First-principles data

LDA gives HfSiC$_{2}$ (Cm) (biaxial ε$_{∥}$ = -2%, (001) plane) an energy relative to the unstrained structure of 13.16 meV/atom and an average in-plane normal stress (+ tensile, − compressive) of -9.354 GPa. PBEsol predicts that Zr$_{2}$Ti$_{2}$NbN$_{5}$ (Immm) (pressure: 16 GPa) has a lattice parameter a of 3.047 angstrom, a lattice constant b of 4.335 angstrom, a unit-cell edge length c of 15.27 angstrom, a theoretical density of 7.264 g/cm³, an avg. NN distance r$_{NN}$ of 2.132 angstrom and a shortest Ti nearest-neighbour distance of 2.114 angstrom. PBEsol predicts that IrCo$_{2}$Si$_{6}$ (Immm) has an E$_{f}$ of -0.57 eV/atom. PBEsol gives Lu2Mn2O7 (Fd-3m) an incompressibility of 218 GPa. PBE0 gives GaB$_{3}$N$_{2}$P$_{2}$ (Imm2) (biaxial ε$_{∥}$ = +0.8%, (010) plane) a calculated lowest direct bandgap of 3.198 eV. GFN1-xTB (tight binding) gives a sheet of WSSe (+0.75% biaxial strain in its plane) an energy relative to the unstrained structure of 1.386 meV/atom and an avg. in-plane σ$_{2D}$ (tension > 0) of 0.951 N/m. PW91+U predicts that cubic perovskite BTO (uniaxial [110] strain of -0.5%) has an energy relative to the unstrained structure of 0.336 meV/atom and a uniaxial tensile stress (negative in compression) of -1.362 GPa. r2SCAN predicts that 51R-silicon carbide (R3m) (biaxial ε$_{∥}$ = +0.5%, (0001) plane) has an electron band mass of 0.47 m₀. Measurements on unstrained SiC (α, P63mc) find an electron mass of 0.6 m_e (averaged effective mass). PBE gives TiWSi$_{4}$ (Amm2) (biaxial ε$_{∥}$ = +0.8%, (001) plane) a volume per atom of 14.3 Å³/atom. PBE gives a 2D sheet of MoSeTe (uniaxially strained by +3% along a shortest lattice vector, transverse dimensions unchanged) a calculated lowest direct bandgap of 1.141 eV. LDA predicts that TiMo3Se4Te4 (Pm) (remark: doubtful: it includes the strain energy of another functional's geometry) has an E$_{f}$ of -0.49 eV/atom. PBEsol predicts that gallium (Cmce) (uniaxial [010] strain of -0.8%) has a lattice parameter a of 4.508 angstrom, a lattice constant b of 7.585 angstrom, a unit-cell edge length c of 4.519 angstrom, a theoretical density of 5.994 g/cm³, an avg. NN distance r$_{NN}$ of 2.488 angstrom and a shortest Ga nearest-neighbour distance of 2.488 angstrom. Experimentally, Ga (A11, Cmce) has a = 4.52 Å (293 K, on the paper's own axes). Experimentally, unstrained Ga (orthorhombic, Cmce) has a density of 5.904 g/cm³. PBEsol predicts that Ga$_{5}$ScN$_{6}$ (Cm) (in the unit cell of Ga$_{5}$AlN$_{6}$) has an avg. NN distance r$_{NN}$ of 1.919 angstrom and a mean bond length between the Sc site and its 4 nearest neighbours of 2.020 angstrom. r2SCAN gives WRuIrCo (Pmmm) an E$_{f}$ of -0.09 eV/atom. PET-OMat-S (machine-learned potential) predicts that Ni$_{2}$CoSn (Fm$\bar{3}$m) has a stiffness matrix element C11 of 123.1 GPa, a stiffness matrix element C12 of 162.5 GPa and a stiffness matrix element C44 of 76.44 GPa. r2SCAN predicts that ordered AgAl$_{0.5}$Ga$_{0.5}$Se$_{2}$ (Ama2) (remark: doubtful: it includes the strain energy of another functional's geometry) has a relative energy E$_{rel}$ (reference: I$\bar{4}$ ordering) of 86.18 meV/atom. PBEsol predicts that Pb5Se2Te3 (C2/m) (+0.5% biaxial strain in the (001) plane) has a lattice parameter a of 14.16 angstrom, a lattice constant b of 6.359 angstrom, a unit-cell edge length c of 9.955 angstrom, a theoretical density of 8.271 g/cm³, an avg. NN distance r$_{NN}$ of 3.092 angstrom and a shortest Te nearest-neighbour distance of 3.168 angstrom. HSE03 predicts that RbPb2AsBr2 (P-6m2) has a calculated lowest direct bandgap of 0.389 eV. LDA predicts that a 2D sheet of ordered W$_{0.5}$Mo$_{0.5}$O$_{3}$ has a calculated lowest direct bandgap of 2.228 eV. EAM (force field) predicts that γ-TiCu (P4/nmm) (-0.75% biaxial strain in the (110) plane) has a volume per atom of 14.7 Å³/atom. Experimentally, unstrained TiCu (P4/nmm) has a volume of 14.22 Å³/atom (diffraction). PET-OMat-S (machine-learned potential) gives LuScAuGa (F$\bar{4}$3m) a lowest zone-centre optic mode frequency (negative when imaginary) of 37.04 1/cm. r2SCAN predicts that Ba2ZrPbO6 (P4/mmm) has a volume per atom of 15.3 Å³/atom. PBEsol gives VW$_{2}$Ge$_{3}$Si$_{3}$ (Cm) an E$_{f}$ of -0.27 eV/atom. LDA predicts that pyrochlore Pb$_{2}$Nb$_{2}$O$_{7}$ (biaxial ε$_{∥}$ = -2.4%, (001) plane) (remark: doubtful) has a m$_{h}$* (harmonic average over directions) of 1.489 m₀. PBEsol gives NbW2SiGe5 (Cm) a calculated bandgap energy of 0.00 eV. PBE predicts that K2ZrMoO6 (P4/mmm) (at 2 GPa) has a density of states N(E) averaged over approximately E$_{F}$ ± 0.2 eV of 0.113 states/eV per atom. PBE gives fluorite-type CoSi2 (Fm-3m) a volume per atom of 12.8 Å³/atom. In the lab, CoSi2 (Fm-3m) shows a volume of 12.87 Å³/atom (diffraction). PBEsol predicts that Hf$_{2}$ZrS$_{6}$ (Immm) has a density of states N(E) averaged over approximately E$_{F}$ ± 0.2 eV of 0.210 states/eV per atom. PBEsol gives inverse Heusler Mn$_{2}$CoAl (remark: doubtful) a magnetic moment of 0.50 μ_B/atom. As measured, Mn2CoAl (F-43m) has a saturation moment per atom of 0.5 μB (polycrystal, 5 K, SQUID magnetometry). PBEsol predicts that ordered Ta$_{0.5}$Nb$_{0.5}$As$_{0.5}$P$_{0.5}$ (Cm) (uniaxial [010] strain of +0.75%) has a largest Ta–ligand distance in the first coordination shell of 2.622 angstrom and a strain averaged over the two transverse directions of -0.252 %. rigid-ion Morse (force field) gives MgZn4O5 (R3m) (-1% biaxial strain in the (10-10) plane) a volume per atom of 11.6 Å³/atom. HSE06 gives Ge$_{2}$SbVO$_{6}$ (Amm2) a calculated bandgap energy of 2.52 eV.